B11 ZrAg (P4/nmm) | r²SCAN-L | lattice constant a 3.486 Å | length of lattice vector c 6.653 Å [measured: a = 3.47 Å (TiCu type (B11))]
hexagonal Mn$_5$Si$_3$ | RPBE | total magnetic moment per atom 1.52 μ_B/atom
VErO$_4$ (No. 141) | HSE06+D3 | lattice constant a 7.010 Å | length of lattice vector c 6.188 Å [measured: a = 7.1, c = 6.28 Å (powder XRD)]
CoTiO3 (R-3) | HSE06 hybrid DFT (remark: the highest of several in any direction) | LO phonon frequency at Γ 776 cm⁻¹
chalcopyrite InAgSe$_2$ (No. 122), geometry optimized at the r²SCAN+rVV10 level | r²SCANh | calculated band-gap energy 0.94 eV [measured: band gap = 1.2 eV]
tetragonal WBaO$_4$ | revTPSS | calculated min. direct gap 4.89 eV
tetragonal KO2 (I4/mmm) | DFT-LDA | cell volume per atom 14.9 Å^3/atom [measured: volume = 18.16 Å³/atom (diffraction)]
elpasolite InAgCs$_2$Cl$_6$ | optB88-vdW | lattice constant a 10.507 Å [measured: a = 10.47 Å (cubic double perovskite (elpasolite), 300 K, powder XRD)]